Calculated properties

r²SCAN+rVV10 gives the iridium sulfide Ir₂S₃ (Pbcn, #60) a lattice constant a of 8.476 Å, a lattice constant b of 6.011 Å and a lattice constant c of 6.149 Å. As measured, Ca3Fe2Si3O12 (Ia-3d) has a = 12.051 Å (andradite garnet, 100 K). B3LYP gives Ca₃Fe₂Si₃O₁₂ garnet a lattice constant a of 12.156 Å. As measured, Cu3Mg(OH)6Cl2 (P-3m1) has a = 6.273, c = 5.747 Å (293 K, diffraction). BLYP gives Cu3Mg(OH)6Cl2 (P-3m1) a lattice constant a of 6.413 Å and a lattice constant c of 5.973 Å. Experiment gives IrSi3 (P63mc) a = 4.354, c = 6.628 Å (hexagonal). RPBE gives the iridium silicide IrSi₃ (P6₃mc, #186) a lattice constant a of 4.801 Å and a lattice constant c of 6.460 Å. PBE0 gives BaGa₂Si₂O₈ (C2/c, #15) a lattice constant a of 13.523 Å, a lattice constant b of 13.283 Å, a lattice constant c of 8.757 Å and a cell angle β of 100.75 degrees. As measured, SiP2 (Pa-3) has a = 5.704 Å (cubic pyrite-type, powder X-ray diffraction). DFT-LDA predicts that pyrite-type SiP₂ (Pa-3, #205) has a lattice constant a of 5.664 Å. Experiment gives LaCu2 (P6/mmm) a = 4.345, c = 3.819 Å (diffraction). PBE+D3 gives LaCu2 (P6/mmm) a lattice constant a of 4.296 Å and a lattice constant c of 3.727 Å. In experiments on LaPt (Cmcm), a = 3.974, b = 11.037, c = 4.558 Å (on the paper's own axes). r2SCAN meta-GGA gives the La-Pt compound LaPt (Cmcm, #63) a lattice constant a of 3.989 Å, a lattice constant b of 11.148 Å and a lattice constant c of 4.547 Å. HSEsol gives KSi2P3 (C2/c) a lattice constant a of 10.099 Å, a lattice constant b of 10.098 Å, a lattice constant c of 21.007 Å and a cell angle β of 96.90 degrees.